We ran GFN1-xTB (tight binding) on WMoS3Se (P3m1) (+1.2% uniaxial strain along [0001]) (remark: doubtful: it relaxed to a cell whose proportions differ from the given one's by over 8%) and found that its calculated E$_g$ is 0.71 eV.
We ran evGW0@r²SCAN on Ge$_2$Te$_5$ (C2/m) and found that its calculated E$_g$ is 0.34 eV.
When La$_3$Cs$_3$S$_3$Te$_2$Se (Cm) is calculated with HSE06 hybrid DFT, the calculated E$_g$ is 2.59 eV.
We ran PBE0+SOC on Ba4AsTe2I (I4/mmm) (on the lattice of Ba4SbTe2I) and found that its calculated E$_g$ is 2.03 eV.
When Zn$_2$HgSeTe$_2$ (P2) is calculated with r2SCAN meta-GGA, the calculated E$_g$ is 0.00 eV.
We ran r2SCAN meta-GGA on the magnesium zinc telluride MgZn$_3$Te$_4$ (R3m) and found that its calculated E$_g$ is 1.84 eV. Experimentally, MgZn3Te4 (alloy, F-43m) has a band gap of 2.4 eV (UV-vis-NIR transmittance).
We ran WC on the zinc hafnium oxide ZnHfO$_3$ (R3c) (+1.5% uniaxial strain parallel to [1$\bar{1}$00]) and found that its calculated E$_g$ is 3.43 eV.
When AuGeAs (R3m) is calculated with HSE06 hybrid DFT, the calculated E$_g$ is 1.07 eV.
We ran PBEsol+D3(BJ) on the magnesium sulfide MgS$_2$ (Pa$\bar{3}$) and found that its calculated E$_g$ is 2.36 eV.
When the lanthanum palladium copper germanide La$_2$PdCuGe$_2$ (P$\bar{6}$m2) (+2.4% uniaxial strain parallel to [1$\bar{1}$00]) is calculated with HISS, the calculated E$_g$ is 0.00 eV.
When SrMg2Sn2 (I4/mmm) (+2.4% uniaxial strain along [110], other dimensions held) is calculated with HSE06 hybrid DFT, the calculated E$_g$ is 0.00 eV.
When the Cu-Ag-Zn compound Cu$_2$AgZn (P4mm) is calculated with WC, the calculated E$_g$ is 0.00 eV.
When the titanium selenide TiSe (P6$_3$/mmc) (-1% uniaxial strain parallel to [0001]) is calculated with PBEsol+D3(BJ), the calculated E$_g$ is 0.00 eV.
We ran HSE06 hybrid DFT on anti-Ruddlesden–Popper Ca$_4$As$_2$O and found that its calculated E$_g$ is 1.96 eV.
We ran r²SCAN+SOC on L21 AlCu$_2$Hf and found that its calculated E$_g$ is 0.00 eV.
We ran HSE06 hybrid DFT on AuK$_5$O$_2$Se (P4/mmm) (fixed K$_5$AuO$_2$Te cell) and found that its calculated E$_g$ is 2.62 eV.
When the zinc tungsten nitride ZnWN$_2$ (P6$_3$/mmc) (-0.75% equibiaxial strain in (10$\bar{1}$0)) is calculated with HSE06 hybrid DFT, the calculated E$_g$ is 0.96 eV.
We ran r²SCAN+SOC on the lanthanum tungsten nitride LaWN$_2$ (P4/mmm) and found that its calculated E$_g$ is 0.00 eV.
When CsCuS (Cmcm) (+1.2% uniaxial strain along [010]) is calculated with HSE06 hybrid DFT, the calculated E$_g$ is 2.69 eV.
When BiSeCl (P6$_3$mc) (fixed BiSeBr cell) is calculated with HSE06+D3, the calculated E$_g$ is 2.08 eV.
When the barium vanadium oxide Ba$_2$V$_3$O$_9$ (P2$_1$) (+1% equibiaxial strain in (001), other strain components zero) is calculated with BEEF-vdW, the calculated E$_g$ is 0.36 eV.
When Al$_4$P$_2$AsSb (Amm2) is calculated with HSE06 hybrid DFT, the calculated E$_g$ is 1.07 eV.
When KAgTl2O2 (Cm) is calculated with r²SCAN+D3(BJ)-ATM, the calculated E$_g$ is 0.84 eV.
We ran HSE06@PBE on the lithium antimonide Li$_3$Sb (Immm) and found that its calculated E$_g$ is 1.20 eV. When Li3Sb (α, Na3As type, P63/mmc) is measured, the band gap is 1.0 eV (thermal gap, approximate).
When the silver copper scandium sulfide AgCuSc$_2$S$_4$ (I$\bar{4}$2m) is calculated with B1WC, the calculated E$_g$ is 2.52 eV.
When Ra2SeF2 (I4/mmm) is calculated with HSE06 hybrid DFT, the calculated E$_g$ is 3.64 eV.
When the magnesium mercury sulfide MgHgS$_2$ (P3m1) is calculated with DD-r²SCANH, the calculated E$_g$ is 2.00 eV.
We ran HSE06 hybrid DFT on the Ti-Ta-In compound Ti$_3$TaIn$_2$ (P4/mmm) and found that its calculated E$_g$ is 0.00 eV.
We ran GW (G₀W₀@r²SCAN) on the aluminum tantalum oxide AlTaO$_4$ (C2/m) and found that its calculated E$_g$ is 6.43 eV.
We ran TASK on the aluminum sulfide Al$_2$S$_3$ (I4$_1$md) (fixed Ga$_2$S$_3$ cell) and found that its calculated E$_g$ is 4.60 eV. As measured, unstrained Al2S3 (α, P61) has a band gap of 4.1 eV (300 K).
When Mn$_4$Mg$_4$Si$_3$Ge (I4mm) (+1.5% uniaxial strain parallel to [110]) is calculated with PBEsol+DMFT (remark: not the ground state), the calculated E$_g$ is 0.00 eV.
We ran HSE06 hybrid DFT on MnFeIn2 (P4/mmm) (remark: doubtful: it relaxed to a cell whose proportions differ from the given one's by over 8%) and found that its calculated E$_g$ is 0.00 eV.